First-principles data

r2SCAN+rVV10 run on C14H13ClHgN4O3 in Cc finished: mean Bader basin volume (Hg) = 25.2 Å³, mean Bader basin volume (C) = 9.9 Å³, mean Bader basin volume (O) = 15.1 Å³, mean Bader basin volume (N) = 10.5 Å³, mean Bader basin volume (H) = 6.3 Å³, mean Bader basin volume (Cl) = 32.1 Å³
r2SCAN+rVV10 run on Pb2As3O6Cl in Pnma, no. 62 finished: volume = 18 Å³ per atom [experiment: volume 17.87 Å³/atom (diffraction)]
r2SCAN run on Ti3Zr in Pmm2, no. 25 finished: field gradient Vzz (Zr) = 4.61 ×10²¹ V/m², field gradient's asymmetry (Zr) = 0.82, quadrupole coupling size (Zr) = 19.6 MHz, highest NQR line (Zr) = 5.34 MHz
r2SCAN run on MoNbGe4 in C2/m, no. 12 finished: elastic constant (C44) = 168 GPa, elastic constant (C55) = 142 GPa, elastic constant (C66) = 162 GPa, elastic constant (C15) = -10.1 GPa, elastic constant (C25) = -13.8 GPa, elastic constant (C35) = 34.9 GPa
r2SCAN+U run on VCrO4 in P21, no. 4 finished: mean Bader charge (Cr) = 1.93 e, mean Bader charge (V) = 2.37 e, mean Bader charge (O) = -1.08 e
HSE06 run on Tl4PoSe5 in I4/m, no. 87 finished: calculated band gap with spin-orbit coupling = 0.00 eV
r2SCAN with spin–orbit coupling run on C14H18O2 in P-1, no. 2 finished: r2SCAN gap with the coupling = 3.00 eV
r2SCAN run on Ga8Rh3Tm3 in Immm, no. 71 finished: reflectance (450 nm) = 50 %, reflectance (550 nm) = 52 %, reflectance (633 nm) = 53 %, reflectance (650 nm) = 52 %
r2SCAN run on Hf2ZrNi2Pd2As4 in Pm finished: plasma frequency = 0.97 eV, rms Fermi velocity = 2.47 ×10⁵ m/s, resistivity times mean free path = 136 ×10⁻¹⁶ Ω m², lowest plasma frequency = 0.72 eV, highest plasma frequency = 1.16 eV, resistivity times mean free path along best axis = 90.9 ×10⁻¹⁶ Ω m²
r2SCAN run on OsNaO3 in R3, no. 146 finished: mean Bader charge (Na) = 0.90 e, mean Bader charge (Os) = 1.91 e, mean Bader charge (O) = -0.94 e
HSE06 run on IrFeCsO6 in P312, no. 149 finished: sizes of the largest moments within atomic spheres (Fe) = 3.92 μB, sizes of the largest moments within atomic spheres (Ir) = 0.35 μB
r2SCAN run on BiPd4Sb in C2/m, no. 12 finished: interband ε2 (0.5 eV) = 69, interband ε2 (0.75 eV) = 33, interband ε2 (1 eV) = 21, interband ε2 (1.25 eV) = 19, interband ε2 (1.5 eV) = 16, interband ε2 (2 eV) = 14